Within DFT (r2SCAN), the (11-20) surface of rhombohedral mercury zinc telluride HgZnTe2 (#160) (11.1 Å film) is found to have a surface energy of 0.19 J/m².
monoclinic ZrHfGe4Si2O16 (#12) was studied in DFT (r2SCAN), where its computed band gap equals 2.37 eV.
The (110) surface of tetragonal hafnium zirconium oxide HfZrO4 (#88) (7.1 Å film) was studied in DFT (PBEsol), where its mean distance to the nearest neighbour equals 2.008 Å, its distance between the film's outermost nuclei equals 5.674 Å and its shortest distance between two atoms equals 1.981 Å.
Within AM05, a neutral Sc vacancy (VSc) in cubic scandium manganese selenide Sc2MnSe4 (#227) (28-atom cell, from the pure elements) (remark: doubtful: it includes the strain energy of another functional's geometry) is found to have a formation energy of 6.34 eV.
Within MACE-MPA-0 (machine-learned potential), a neutral N vacancy (site 2 of 4) in alpha-Si3N4 (P31c) (28-atom cell, Si-rich) is found to have a formation energy of 2.67 eV.
Within PBE+D3(BJ), a neutral O interstitial in TiMoS2Se2 (P-6m2) (24-atom cell, from the pure elements) is found to have a formation energy of -1.66 eV.
Pb substituting for Sb in CuMnSb (I-4m2) (1 in 8) was studied in DFT-LDA, where its density of states within about 0.4 eV of the Fermi level equals 0.523 states/eV per atom, its net spin moment of the cell equals 0.079 μB and its largest spin moment on one atom equals 3.664 μB.
Cd2ZnTe3 (Imm2) was studied in DFT (PBEsol), where its volume equals 31.9 Å³ per atom.
Within DFT (PBEsol), neutral interstitial C (C_i) in beta-WB (28-atom cell, W-rich) is found to have a formation energy of 4.15 eV.
Within PBE0@PBE, a freestanding sheet of β-InSe (1 layer) is found to have a computed band gap of 3.01 eV. In the lab, bulk InSe (P63/mmc) shows a band gap of 1.34 eV (12 K, photoluminescence).
Within DFT (PBE), the (10-10) surface of Ru (9.3 Å film) is found to have a work function of 4.74 eV. In the lab, it shows a work function of 4.6 eV (single crystal, (10-10) face, recommended from several methods).
Within PBE+D3(BJ), Tl substituting for Cd (next to 3 S and 1 Te) in Cd2MgZnS3Te (Pm) (1 in 8) is found to have a net spin moment of the cell of 0.924 μB and a largest spin moment on one atom of 0.176 μB.